Q: What does DFT (PBE) give for the 3R-CuInO2(11-20) surface (film thickness 10.1 Å)?
A: The ionization potential is 4.62 eV.

Q: What does HSE06@PBE give for the (11-20) surface of Cd2PI (P3m1) (10.9 Å film)?
A: The ionization potential is 5.44 eV.

Task: estimate the DFT (PBEsol) result for the wurtzite CdSe(10-10) surface (film thickness 11.2 Å).
Answer: ionization potential 5.67 eV
Experimentally, CdSe (wurtzite, P63mc) has an ionisation energy of 6.62 eV (photothreshold).

Task: estimate the hybrid DFT (HSE06) result for the (110) surface of Na2Mg2SbAs (Pmma) (9.0 Å film).
Answer: ionization potential 4.43 eV

Task: estimate the DFT (PBEsol) result for the NaNbO3(11-20) surface (R3c, #161) (film thickness 10.8 Å).
Answer: ionization potential 6.35 eV

Task: estimate the PW91 result for a sheet of Mg3Br4Cl2.
Answer: ionization potential 7.66 eV

Task: estimate the DFT (LDA) result for the alpha-cristobalite SiO2(001) surface (film thickness 8.6 Å).
Answer: ionization potential 8.20 eV
Experimentally, SiO2 (amorphous) has an ionisation energy of 9.4 eV.

Q: What does DFT (r2SCAN) give for a sheet of ScSbSe2Te (R3m, #160) (1-layer) (remark: doubtful)?
A: The ionization potential is 5.91 eV.

Task: estimate the hybrid DFT (HSE06) result for a sheet of PbSb2Te4.
Answer: ionization potential 5.45 eV

Q: What does DFT (LDA) give for the (100) surface of ZnO (P42/mnm) (11.0 Å film)?
A: The ionization potential is 5.94 eV.
When ZnO (P63mc) is measured, the ionisation energy is 7.82 eV (photoemission threshold).

Task: estimate the HSE06@PBE result for the chalcopyrite AgGaS2(110) surface (I-42d, #122) (film thickness 6.1 Å).
Answer: ionization potential 6.76 eV

Q: What does HSEsol give for a sheet of MoO3-II (1-layer)?
A: The ionization potential is 9.62 eV.
In the lab, MoO3 (Pnma) shows an ionisation energy of 9.5 eV.

Task: estimate the DFT (PBE) result for the wurtzite CdTe(10-10) surface (film thickness 8.1 Å).
Answer: ionization potential 5.33 eV
Experiment gives CdTe (F-43m) an ionisation energy of 5.8 eV.

Q: What does DFT (r2SCAN) give for the CO2(0001) surface (P3121, #152) (film thickness 4.6 Å)?
A: The ionization potential is 9.71 eV.

Q: What does PBE+D3 give for a sheet of BiSbSe3 (R3m, #160) (thickness of 2 layers) (remark: doubtful)?
A: The ionization potential is 5.33 eV.

Task: estimate the DFT (LDA) result for a sheet of 3R-MoS2 (thickness of 3 layers) (remark: doubtful).
Answer: ionization potential 5.38 eV
Measurements on MoS2 (2H monolayer, P63/mmc) find an ionisation energy of 6.02 eV (monolayer, UPS).

Q: What does DFT (PBEsol) give for a sheet of BN (P-6m2, #187) (thickness of 2 layers) (remark: doubtful)?
A: The ionization potential is 5.95 eV.

Task: estimate the DFT (LDA) result for the HgSO4(100) surface (Pmn21, #31) (film thickness 6.6 Å).
Answer: ionization potential 7.72 eV

Task: estimate the HSE06@PBE result for a sheet of InTe (R3m, #160) (thickness of 2 layers).
Answer: ionization potential 5.24 eV

Task: estimate the DFT (r2SCAN) result for the (110) surface of TiSnS4 (Imma) (10.2 Å film).
Answer: ionization potential 6.52 eV

Task: estimate the DFT (PBEsol) result for the MgCdZn3S5(11-20) surface (R3m, #160) (film thickness 7.8 Å).
Answer: ionization potential 6.15 eV

Q: What does DFT (PBEsol) give for the monoclinic HfO2(010) surface (film thickness 7.7 Å)?
A: The ionization potential is 3.75 eV.

Q: What does WC give for the CdZnSeTe(11-20) surface (R3m, #160) (film thickness 4.4 Å)?
A: The ionization potential is 5.56 eV.

Task: estimate the DFT (PBEsol) result for the β-Ge3N4(0001) surface (P63/m, #176) (film thickness 7.7 Å).
Answer: ionization potential 6.00 eV

Q: What does DFT (PBE) give for the rock-salt BaTe(110) surface (film thickness 4.9 Å)?
A: The ionization potential is 4.11 eV.
Measurements on BaTe (cubic, Fm-3m) find an ionisation energy of 4.8 eV (298 K, photoelectric threshold).

Task: estimate the DFT (PBE) result for the CdInAlO4(11-20) surface (R3m, #160) (film thickness 8.4 Å).
Answer: ionization potential 5.84 eV

Q: What does DFT (PBE) give for the YTaO4(010) surface (P21/c, #14) (film thickness 7.4 Å)?
A: The ionization potential is 7.35 eV.

Q: What does DFT (LDA) give for the cubic HgTe(110) surface (F-43m, #216) (film thickness 11.5 Å)?
A: The ionization potential is 5.09 eV.
When HgTe (F-43m) is measured, the ionisation energy is 5.5 eV (photoelectric threshold).

Task: estimate the HSE06@PBE result for the Mg3SSe2(100) surface (I-4m2, #119) (film thickness 8.3 Å).
Answer: ionization potential 6.92 eV

Q: What does DFT (PBE) give for the IrSbTe(100) surface (Pca21, #29) (film thickness 12.8 Å)?
A: The ionization potential is 4.77 eV.

Q: What does DFT (r2SCAN) give for the MgHg2STe2(11-20) surface (P3m1, #156) (film thickness 6.7 Å)?
A: The ionization potential is 5.56 eV.

Task: estimate the SCAN result for the Pb4S3Se(10-10) surface (R-3m, #166) (film thickness 6.2 Å).
Answer: ionization potential 4.83 eV